Crystal & Symmetry & Case & Theory & Remark & Volume [Å³/atom] & observed \\
\hline
HfWS$_{2}$Te$_{2}$ & P3m1 & - & rVV10 & - & 24 & - \\
Ge$_{3}$Bi$_{2}$Se$_{6}$ & R3m & at 1.5 GPa & r²SCAN+rVV10 & - & 25 & - \\
Ag$_{4}$Hg$_{2}$Sn$_{2}$SeS$_{3}$Te$_{4}$ & Cm & at 2 GPa & PET-OMAD-S (machine-learned potential) & - & 27 & - \\
CuAuInAlTe$_{4}$ & I$\bar{4}$ & - & HSE06 & - & 30 & - \\
HfZr$_{2}$Ni$_{4}$Ge$_{4}$ & Immm & - & HSE06 & - & 15 & - \\
Mn2Cu2N & P4/mmm & - & PBEsol & - & 11 & - \\
Si5Ge6C & Pm & - & PBEsol & - & 20 & - \\
NiNb & Pm$\bar{3}$m & - & HISS & - & 14 & - \\
HfSi & Cmmm & - & optB88-vdW & - & 18 & HfSi (Pnma): volume = 16.97 Å³/atom (diffraction) \\
Pd9Ni2Au & P4/mmm & - & MACE-MPA-0 (machine-learned potential) & - & 15 & - \\
C16H11BrO & P21/c & at 2 GPa & r²SCAN+D3(BJ) & - & 9 & C16H11BrO (P21/c) at ambient pressure: volume = 10.64 Å³/atom (153 K, diffraction) \\
SiH8 & I-4m2 & at 1 GPa & rev-vdW-DF2 & doubtful: two programs disagree under rev-vdW-DF2 & 10 & - \\
Mn5Co & Amm2 & - & PBEsol & - & 10 & - \\
SiSSe & Pmm2 & - & MACE-MPA-0+D3(BJ) (machine-learned potential) & - & 23 & - \\
MgHgS2 & P3m1 & - & rMS-RPBEl & - & 25 & - \\
double perovskite Ba$_{2}$YNbO$_{6}$ & - & +1.6% biaxial strain in the (001) plane & r2SCAN & - & 15 & unstrained Ba2YNbO6 (Fm-3m): volume = 14.99 Å³/atom (diffraction) \\
GaBN2 & P3m1 & -1% biaxial strain in the (0001) plane & LDA & - & 8 & - \\
Zr$_{2}$MnIr$_{2}$NiAl$_{2}$ & P$\bar{4}$m2 & - & PET-OMat-S (machine-learned potential) & - & 15 & - \\
MgZn3Se4 & P-4m2 & - & BLYP & - & 25 & - \\
Sn3Sb4 & P-43m & at 2 GPa & PBEsol & - & 32 & - \\
SiSb$_{4}$Te$_{7}$ & P$\bar{3}$m1 & - & optB88-vdW & - & 33 & - \\
MgZr$_{3}$Ir$_{2}$NiIn$_{2}$ & Amm2 & - & SOGGA & - & 18 & - \\
LaRuSi$_{2}$ & Cmcm & - & rev-vdW-DF2 & - & 19 & - \\
TiNbCu$_{4}$Al$_{2}$ & P4/mmm & -1% biaxial strain in the (001) plane & PET-OMat-S (machine-learned potential) & - & 14 & - \\